LiHgP (F-43m) by r2SCAN+D3(BJ) => B<sub>0</sub> 62 GPa
Cu<sub>3</sub>Ni (I4/mmm), +2% uniaxial strain along [100] by DFT (PBEsol) => volume 11.1 Å3/atom
Mo<sub>2</sub>RuCo (P4/mmm), on the lattice of Ta2RuCo by DFT (PBEsol) => lowest optical phonon frequency at Γ (imaginary shown as negative) -95.37 1/cm
HfPtSe<sub>4</sub> (P2/m), +1.6% biaxial strain in the (100) plane by MACE-MPA-0+D3(BJ) (machine-learned potential) => elastic strain energy 3.314 meV atom⁻¹, half-trace of the in-plane stress tensor (compression negative) 1.471 GPa
SiGeN<sub>2</sub>O (P2<sub>1</sub>) by r2SCAN meta-GGA => a-axis lattice constant 5.359 angstrom, b lattice parameter 4.982 angstrom, lattice parameter c 5.378 angstrom, crystal density 3.745 g/cc, average nearest-neighbour interatomic distance 1.692 angstrom, cell angle beta (conventional cell) 116.7 degrees
Cs<sub>2</sub>ZnS<sub>2</sub> (Ibam) by revPBE => volume 35.1 Å3/atom
Zn<sub>5</sub>Se<sub>2</sub>Te<sub>3</sub> (I-4m2) by PET-OMat-S+D3(BJ) (machine-learned potential) => Voigt–Reuss–Hill shear modulus 23.36 GPa, Hill-averaged Young's modulus 61.09 GPa, elastic modulus C<sub>11</sub> 92.74 GPa, elastic modulus C<sub>12</sub> 23.87 GPa, elastic modulus C<sub>13</sub> 43.18 GPa, elastic modulus C<sub>33</sub> 70.55 GPa
ZrAgZnC2 (I-4m2), -0.8% biaxial strain in the (001) plane by DFT (PBE) => lowest optical phonon frequency at Γ (imaginary shown as negative) 25.17 1/cm
GeSnS<sub>2</sub>Se<sub>2</sub> (P3m1) by PBE+D3(BJ) => E<sub>f</sub> -0.32 eV/atom
ScTiTaO6 (P42nm) by LAK => theoretical E<sub>g</sub>^dir 2.910 eV
Pb₄SSeTe₂ (Pmm2) by DFT (PBEsol) (remark: doubtful: it includes the strain energy of another functional's geometry) => E<sub>f</sub> -0.41 eV/atom
TaNb<sub>5</sub>Sb<sub>6</sub> (Cm) by r2SCAN meta-GGA => volume 21.3 Å3/atom
Cd<sub>4</sub>Ni<sub>2</sub>Se<sub>3</sub>Te<sub>3</sub> (Pm) by DFT (PBE) => D(E) averaged from about 0.4 eV below to about 0.4 eV above E<sub>F</sub> 0.524 states/eV per atom, spin polarization ratio near the Fermi energy -21.31 %, maximum atom-resolved spin moment 0.811 μ_B
InGa3N4 (P-43m) by GFN1-xTB (tight binding) (remark: without LO-TO splitting) => highest-frequency Γ mode without LO–TO splitting 464 1/cm
PbTiO<sub>4</sub> (Cmmm) by DFT-LDA => a-axis lattice constant 6.739 angstrom, b lattice parameter 6.762 angstrom, lattice parameter c 3.130 angstrom, crystal density 7.428 g/cc, average nearest-neighbour interatomic distance 1.980 angstrom, minimum first-shell coordination distance d<sub>min</sub> of Ti 1.934 angstrom
TiPS<sub>3</sub> (R-3) by PBE+D3(BJ) => D(E) averaged from about 0.2 eV below to about 0.2 eV above E<sub>F</sub> 0.462 states/eV per atom, spin polarization ratio near the Fermi energy 5.91 %, maximum atom-resolved spin moment 0.502 μ_B
BaHf₂O₆Sr (P4/mmm, no. 123), at the lattice parameters of BaSrTi₂O₆ by HSEsol => theoretical bandgap energy 5.37 eV
6H-CdI<sub>2</sub> (P-3m1) by PBE+D3(BJ) => volume 35.6 Å3/atom; vs expt.: CdI2 (P3m1): volume = 35.47 Å³/atom (diffraction)
AlBP<sub>2</sub> (Pmma) by SCAN => D(E) averaged from about 0.2 eV below to about 0.2 eV above E<sub>F</sub> 0.024 states/eV per atom
CsRbPt<sub>3</sub>S<sub>4</sub> (Cmmm) by r2SCAN meta-GGA => volume 26.5 Å3/atom
Li<sub>2</sub>TeO<sub>3</sub> (Cc), -0.5% biaxial strain in the (100) plane by PBE0@PBE => theoretical bandgap energy 4.58 eV
rock salt GdS by DFT (PBEsol) (remark: not the ground state) => Debye temperature (elastic) 321.9 K; vs expt.: Debye temperature = 325 K (NaCl structure, from elastic constants, from measured elastic constants)
InGaSSe, freestanding sheet, +1.5% biaxial strain in its plane by DFT (PBE) (remark: doubtful) => ionization potential 6.15 eV
K<sub>2</sub>TaNbO<sub>6</sub> (P4/mmm), at 10 GPa by revTPSS => theoretical E<sub>g</sub>^dir 2.112 eV